According to hybrid DFT (HSE06), monoclinic Cd₃HgO₁₄Ta₄ (C2/m, no. 12) has an average volume per atom of 12.8 A^3/atom.
According to DFT (r2SCAN), rhombohedral LaMg₂Ni₉ (R-3m, no. 166) has an average volume per atom of 13.4 A^3/atom.
According to DFT (r2SCAN), orthorhombic HfSiW (Pnma, no. 62) has an average volume per atom of 16.4 A^3/atom.
According to DFT (r2SCAN), orthorhombic BeF₄K₂ (Pnma, no. 62) has an average volume per atom of 14.3 A^3/atom. Experiment gives it a volume of 14.41 Å³/atom (diffraction).
At the PBE0 level, cubic F₈PaTl₃ (Pm-3m, no. 221) shows an average volume per atom of 20.1 A^3/atom.
At the hybrid DFT (HSE06) level, ZnMoTeO6 (P21212) shows an average volume per atom of 13.7 A^3/atom. Measurements on it find a volume of 13.16 Å³/atom (293 K, diffraction).
At the r2SCAN+rVV10 level, monoclinic ordered In₀.₈₇₅Ga₀.₁₂₅S (Pm, no. 6) shows an average volume per atom of 23.4 A^3/atom.
At the DFT (r2SCAN) level, Co2AgTe (P-3m1) shows an average volume per atom of 19.5 A^3/atom.